DFT results

1. rhombohedral IrPb (#166): r2SCAN meta-GGA mean atomic volume 19.8 Å3/atom [experimental value: IrPb (P63/mmc): volume 19.21 Å³/atom (diffraction)]
2. rhombohedral ordered Zn₀.₅Hg₀.₅S₀.₅Te₀.₅ (#160): DFT (PBE) (remark: without LO-TO splitting) top zone-centre optical mode 274 cm^-1
3. monoclinic ordered PbSe₀.₅Te₀.₅ (#6): r2SCAN meta-GGA (remark: doubtful) direction-averaged hole mass mh (harmonic mean) 0.142 m_e
4. tetragonal YAlN₂ (#123): PET-MAD-S 1.6+D3(BJ) (machine-learned potential) mean atomic volume 11.9 Å3/atom
5. wurtzite CdSe (P63mc): PET-MAD-S 1.6 (machine-learned potential) Hill-averaged shear modulus GH 16.19 GPa, aggregate Young's modulus Y (VRH) 43.69 GPa, elastic constant C11 71.89 GPa, elastic constant C12 37.94 GPa, elastic constant C13 34.75 GPa, elastic constant C33 75.59 GPa [experimental value: shear modulus 15.3 GPa, Young's modulus 50 GPa, C11 70.46 GPa (hexagonal, single crystal, 298 K), C12 45.2 GPa (hexagonal, point group 6mm, single crystal), C13 39.3 GPa (hexagonal, point group 6mm, single crystal), C33 84.3 GPa]
6. VSe₂, 2D form: HSE06 hybrid DFT valence band maximum below the vacuum level 6.24 eV
7. monoclinic ZrTa₅C₆ (#10), -1% biaxial strain in the (001) plane: WC density of states within about 0.4 eV of the Fermi energy 0.307 states/eV per atom
8. L10 MnPd (P4/mmm): DFT (PBEsol) (remark: not the ground state) calculated band-gap energy 0.00 eV
9. cubic ZrO₂ (#225): HSE06@PBE calculated lowest direct bandgap 5.605 eV [experimental value: ZrO2 (monoclinic, P21/c): smallest direct gap 5.3 eV (electron energy loss spectroscopy)]
10. BN, 2D form, +1% biaxial strain in its plane: DFT (PBE) (remark: without LO-TO splitting) top zone-centre optical mode 1291 cm^-1
11. CdPbBi2 (P-4m2): PET-MAD-S 1.6 (machine-learned potential) (remark: doubtful: it relaxed to a cell whose proportions differ from the given one's by over 8%) lowest zone-center optical phonon frequency (negative if imaginary) 17.77 cm^-1
12. tetragonal Pb₃Zr₂SnO₉ (#123), at 3 GPa: HSE06 hybrid DFT calculated band-gap energy 3.56 eV
13. rhombohedral ordered Zn₃Sb₁.₅As₀.₅ (#166): LAK calculated band-gap energy 0.00 eV
14. tetragonal TiCo₂Al (#123): DFT (PBE) density of states within about 0.2 eV of the Fermi energy 0.568 states/eV per atom, mean Fermi velocity ⟨vF⟩ 2.975 10⁵ m/s, spin polarisation of the electronic states near the Fermi level 31.90 %, maximum spin magnetic moment on a single atom 0.469 μ_B [experimental value: TiCo2Al (Fm-3m): ordered moment 0.35 μB (for Co)]
15. trigonal Sn₅Ge₃Si₄ (#156), -1.5% uniaxial strain along [1-100]: DFT (PBEsol) cell parameter a 4.137 Å, unit-cell parameter c 20.98 Å, mass per unit volume 4.873 g/cm^3, avg. NN distance rNN 2.508 Å, distance from germanium to the closest atom in its first coordination shell 2.430 Å, longest Ge–neighbour distance in the first coordination sphere 2.652 Å
16. Hg6SSe5 (P3m1): DFT-LDA formation enthalpy -0.25 eV per atom
17. Ag5CuSn2 (Pmm2), +0.75% uniaxial strain along [100]: DFT (PBE) mean atomic volume 18.9 Å3/atom
18. cubic CaMnO₃, at 2.5 GPa: DFT (PBE) maximum spin magnetic moment on a single atom 2.622 μ_B [experimental value: CaMnO3 (Pnma) at ambient pressure: ordered moment 2.6 μB (for Mn)]
19. rhombohedral CdAl (#166): rSCAN (remark: doubtful: it includes the strain energy of another functional's geometry) formation enthalpy 0.14 eV per atom
20. L12 Pt₃Ag (#221): PW91 mean atomic volume 16.0 Å3/atom [experimental value: volume 14.83 Å³/atom (diffraction)]
21. trigonal ZnGeN₂ (#156): PET-OMat-S (machine-learned potential) (remark: without LO-TO splitting) top zone-centre optical mode 736 cm^-1 [experimental value: ZnGeN2 (Pna21): highest zone-centre phonon 785.9 cm⁻¹ (single crystal, polarized micro-Raman)]
22. CsCl-type CsAu, +1% uniaxial strain along [110]: r2SCAN meta-GGA calculated band-gap energy 1.51 eV [experimental value: unstrained CsAu (CsCl type, Pm-3m): optical gap 2.6 eV (298 K)]
23. monoclinic LiGaSiO₄ (#12), at 8 GPa: PBE0@PBE calculated lowest direct bandgap 6.684 eV
24. beta-GaSe (#194), at 1 GPa: r2SCAN+D3(BJ) calculated lowest direct bandgap 1.387 eV [experimental value: GaSe (P63/mmc) at ambient pressure: smallest direct gap 1.97 eV (powder, diffuse reflectance)]
25. Te-I, +0.75% shear strain between [1-100] and [11-20]: PET-MAD-S 1.6+D3(BJ) (machine-learned potential) (remark: without LO-TO splitting) top zone-centre optical mode 136 cm^-1 [experimental value: unstrained Te (trigonal, P3121): highest zone-centre phonon 140 cm⁻¹ (300 K, Raman scattering)]
26. monoclinic ordered Ba₀.₇₅Sr₀.₂₅CoO₃ (#6), spins alternating (001) planes: DFT (PBEsol) calculated band-gap energy 0.00 eV
27. wurtzite AlP (#186), +1% uniaxial strain along [1-100]: DFT (PBEsol) (remark: without LO-TO splitting) top zone-centre optical mode 430 cm^-1
28. trigonal ordered Cd₀.₅Zn₀.₅Te (#156): GW (G0W0 from PBE) calculated band-gap energy 1.61 eV
29. cubic KLaSn₂O₆ (#225): DFT (PBE) (remark: doubtful) direction-averaged hole mass mh (harmonic mean) 1.150 m_e, elastic constant C11 282.2 GPa, Poisson's ratio (Voigt–Reuss–Hill average) 0.258, polycrystalline P-wave velocity 6.515 km/s
30. orthorhombic Ti₂Pd₃ (#63): DFT (PBEsol) mean atomic volume 15.0 Å3/atom [experimental value: volume 15.33 Å³/atom (diffraction)]
31. FeCoNi2 (Pmmm): r2SCAN meta-GGA density of states within about 0.2 eV of the Fermi energy 0.628 states/eV per atom, mean Fermi velocity ⟨vF⟩ 3.950 10⁵ m/s, spin polarisation of the electronic states near the Fermi level -58.01 %, maximum spin magnetic moment on a single atom 2.925 μ_B
32. SiGeO4 (I41md), -1% uniaxial strain along [001]: DFT (PBEsol) cell parameter a 6.120 Å, unit-cell parameter c 5.512 Å, mass per unit volume 5.300 g/cm^3, avg. NN distance rNN 1.780 Å, distance from germanium to the closest atom in its first coordination shell 1.860 Å, longest Ge–neighbour distance in the first coordination sphere 1.889 Å